Calculated properties

Crystal  Space group  System  Functional  Remark  Result  experiment
manganese aluminum (MnAl)  No. 221  -  PET-OMat-S (machine-learned potential)  not the ground state  V/N 12.7 Å³/atom  -
TiAuCu₂  No. 123  -2% biaxial strain in the (001) plane  MACE-MPA-0 (machine-learned potential)  -  ΔE vs. the undeformed cell 3.613 meV atom⁻¹; average in-plane stress (σ_xx + σ_yy)/2 (tensile > 0) -1.881 GPa  -
NbW₂S₆  -  atomically thin sheet, +2.4% uniaxial strain along a shortest lattice vector, other dimensions held  LDA  -  DOS within ~0.2 eV of E_F 0.305 states/eV per atom; ΔE vs. the undeformed cell 6.590 meV atom⁻¹; 2D uniaxial stress σ (positive in tension) 3.134 N/m  -
MoRuSi  No. 216  -  PBE  -  minimum optical phonon frequency ω_min at the Γ point (imaginary modes negative) 220.0 1/cm  -
Dy₃Ni₇B₂  No. 194  -  PBE  -  V/N 13.2 Å³/atom  volume = 13.33 Å³/atom (diffraction)
LaPd₅  No. 191  +3% biaxial strain in the (0001) plane, other dimensions held  SCAN  -  calculated bandgap 0.00 eV  -
Pt₂Al₃  No. 164  at 5 GPa  MEAM (force field)  -  V/N 15.8 Å³/atom  -
tantalum disilicide (TaSi₂)  No. 139  -  PBEsol  -  V/N 14.4 Å³/atom  TaSi2 (P6422): volume = 14.47 Å³/atom (diffraction)
Hf₂Zr₅N₇  No. 166  -0.75% biaxial strain in the (0001) plane  PBE  -  DOS within ~0.4 eV of E_F 0.327 states/eV per atom; ΔE vs. the undeformed cell 2.004 meV atom⁻¹; average in-plane stress (σ_xx + σ_yy)/2 (tensile > 0) -3.387 GPa  -
SnPbZrNbO₆  No. 44  +3% uniaxial strain along [100], other dimensions held  r2SCAN  -  DOS within ~0.2 eV of E_F 0.256 states/eV per atom; ΔE vs. the undeformed cell 6.847 meV atom⁻¹; σ_uniaxial (tensile > 0) 5.541 GPa  -
6H-SiC  P63mc  -  Tersoff (force field)  -  elastic tensor component C44 159.7 GPa; ν_H 0.180; Vickers hardness predicted by an empirical model 27.50 GPa; polycrystalline longitudinal elastic wave velocity v_l 12.05 km/s; isotropic aggregate V_S 7.527 km/s; Debye temperature Θ_D from the average sound velocity 1133 K  C44 = 163 GPa (6-layer polytype, single crystal, 300 K), Poisson's ratio = 0.17 (6H), Vickers hardness = 25 GPa (6H, approximate value, substrate in annealed joint), longitudinal speed of sound = 13300 m/s, or 13.3 km/s (6H, 300 K, ultrasonic resonance), Debye temperature = 1200 K (6H, 300 K); SiC (phase not stated): transverse speed of sound = 7640 m/s (ceramic, density 3.1 g/cm3, acoustic microscopy pulse echo)
CoNiIn₂  No. 123  -1.6% biaxial strain in the (001) plane  PBEsol  -  V/N 14.7 Å³/atom  -
Hf3Ru2  P63/m  -  r2SCAN  -  V/N 19.6 Å³/atom  -
MgCuPCl  No. 25  -  PBE  -  ΔE_f -0.54 eV per atom  -
MgCd₃O₄  No. 8  -  PBE  -  ΔE_f -1.40 eV per atom  -
PtNiSi  P63/mmc  -  PBEsol  -  density of states at the Fermi level 0.547 states/eV per atom  -